Calculated properties

With DFT-HSE06, we obtain for InAgSe2O8 (C2/m) a volume of 16 Å³ per atom.
Calculations on TiCu4S4 (I-42m) with DFT-PBEsol yield a volume of 17 Å³ per atom.
Calculations on diniobium carbide (P-3m1) with MS1 yield a volume of 14 Å³ per atom.
With DFT-HSE06, we obtain for NbGaCa2O6 (I4/m) a volume of 12 Å³ per atom.
Calculations on SnAg5 (R32) (+1.2% biaxial strain in the (10-10) plane) with DFT-r2SCAN yield a volume of 18 Å³ per atom.
With r2SCAN+rVV10, we obtain for tin monosulfide (P3m1) (+1.5% biaxial strain in the (0001) plane) a volume of 28 Å³ per atom. When unstrained SnS (Pnma) is measured, the volume is 24.54 Å³/atom (diffraction).
With DFT-HSE06, we obtain for RbCs2PF6 (Fm-3m) a volume of 21 Å³ per atom.
Calculations on CuPt2Y (P4/mmm) with HISS yield a volume of 17 Å³ per atom.
With PET-MAD-S 1.6 (machine-learned potential), we obtain for HgMgTe2 (P3m1) (at 2 GPa) a volume of 33 Å³ per atom.
With PET-OMat-S (machine-learned potential), we obtain for ZrCaN2 (R-3m) a volume of 13 Å³ per atom.
Calculations on InP (P42/mnm) with DFT-PBEsol yield a volume of 27 Å³ per atom. Experimentally, InP (F-43m) has a volume of 25.03 Å³/atom (diffraction).
Calculations on SnSi4Ge5 (R3m) with PET-MAD-S 1.6 (machine-learned potential) yield a volume of 23 Å³ per atom.
Calculations on TaInS2 (P-6m2) with TPSS yield a volume of 21 Å³ per atom.
With DFT-PBEsol, we obtain for ZnAuCsTe2 (Cmme) a volume of 33 Å³ per atom.
With HSE12, we obtain for Cu2BaO3 (Cmmm) a volume of 15 Å³ per atom.
Calculations on AlGaNSb (P-4m2) with PET-OMat-S (machine-learned potential) yield a volume of 19 Å³ per atom.